Calculated properties

According to r2SCAN+U, Co1 Cs1 Fe1 O4 [I-4] has a mean atomic volume of 19.9 Å³/atom. At the r2SCAN+U level, F6 V1 W1 [R-3] shows a mean atomic volume of 13.6 Å³/atom. According to r²SCAN, Au1 Mn1 Pd1 [I4mm] has a mean atomic volume of 15.9 Å³/atom. Experimentally, F6 Mn1 Nb1 (R-3) has a volume of 15.07 Å³/atom (4 K, diffraction). At the r²SCAN level, F6 Mn1 Nb1 [P-1] shows a mean atomic volume of 14.7 Å³/atom.